[PBEsol] IrCu2 in C2/m: volume = 12 Å³ per atom
[EAM (force field)] W-Pd-Ag compound WPd2Ag in No. 123: volume = 16 Å³ per atom
[LDA] RuK2O2Cl4 in No. 139: volume = 21 Å³ per atom
[HSE06] Mg3BN3 in P4/mmm: volume = 11 Å³ per atom; vs observed: Mg3BN3 (P63/mmc): volume 12.46 Å³/atom (diffraction)
[TM] ordered In0.25Al0.75P0.75As0.25 in No. 25, +1.5% biaxial strain in the (001) plane: volume = 22 Å³ per atom
[HISS] Nb-Al compound NbAl2 in No. 59: volume = 17 Å³ per atom
[PET-OMat-S (machine-learned potential)] ordered Mg0.4Hg0.2Zn0.4S in No. 160: volume = 23 Å³ per atom
[PBEsol] CaPdNiP2 in F222: volume = 15 Å³ per atom
[MACE-MPA-0 (machine-learned potential)] ordered In0.25Ga0.5Al0.25Sb in No. 38, -2% biaxial strain in the (100) plane: volume = 31 Å³ per atom
[optB88-vdW] cubic GaSb: volume = 30 Å³ per atom
[PBEsol] yttrium tungsten oxide (YWO4) in No. 65: volume = 13 Å³ per atom
[r2SCAN] Al4Ga2P3As3 in No. 115: volume = 22 Å³ per atom
[HSE06] chalcopyrite ZnGeAs2: volume = 23 Å³ per atom; vs observed: volume 22.40 Å³/atom (diffraction)
[HSE06] Ca-Mg-Cu compound Ca3MgCu2 in No. 123, +1% biaxial strain in the (100) plane: volume = 27 Å³ per atom
[r2SCAN] HfIrGe in P-6m2: volume = 16 Å³ per atom
[r²SCAN+rVV10] L12 Pt3Zr in No. 221, -1.5% biaxial strain in the (001) plane: volume = 16 Å³ per atom; vs observed: unstrained Pt3Zr (Pm-3m): volume 15.88 Å³/atom (diffraction)
[SCAN+rVV10] Cu-Pd compound CuPd in No. 187: volume = 13 Å³ per atom; vs observed: CuPd (Pm-3m): volume 13.34 Å³/atom (diffraction)
[r²SCAN+D3(BJ)] ordered Zn0.5Cd0.5AlCl4 in No. 1: volume = 26 Å³ per atom
[PBEsol] lanthanum tin oxide (La3SnO) in No. 221: volume = 25 Å³ per atom
[r2SCAN] Ba3Sr in Pmm2: volume = 64 Å³ per atom
[rigid-ion Morse (force field)] Zr3GeO8 in No. 121, -2% biaxial strain in the (110) plane: volume = 11 Å³ per atom; vs observed: unstrained Zr3GeO8 (I-42m): volume 10.91 Å³/atom (diffraction)
[HSE06] cesium beryllium phosphide (CsBe4P3) in No. 123, at 8 GPa: volume = 15 Å³ per atom
[rVV10+SOC] L10 CuAu, -1% uniaxial strain along [110]: volume = 15 Å³ per atom; vs observed: unstrained CuAu (P4/mmm): volume 14.39 Å³/atom (diffraction)
[r²SCAN+D3(BJ)] VSc3O4Br4 in No. 42, at 3 GPa: volume = 18 Å³ per atom
[LDA] Cr3Si-type PtMo3: volume = 15 Å³ per atom; vs observed: volume 15.50 Å³/atom (diffraction)
[r²SCAN+SOC] Sc3C2 in R-3c: volume = 15 Å³ per atom
[vdW-DF2] ordered Rb0.5Li0.5Br in No. 71, +0.75% uniaxial strain along [100]: volume = 33 Å³ per atom; vs observed: unstrained Rb0.5Li0.5Br (Cmcm): volume 31.56 Å³/atom (diffraction)
[optB88-vdW] lithium magnesium iodide (Li2MgI4) in No. 65: volume = 30 Å³ per atom
[HSE06] In3BAs3Sb in No. 6: volume = 26 Å³ per atom
[N12] Zn2Cd4Se5Te in No. 156, at 2 GPa: volume = 26 Å³ per atom
[PBEsol] In2Ga4AlP7 in Imm2, +2% uniaxial strain along [100]: volume = 22 Å³ per atom
[HSE06] potassium aluminum sulfide (KAlS2) in No. 40: volume = 30 Å³ per atom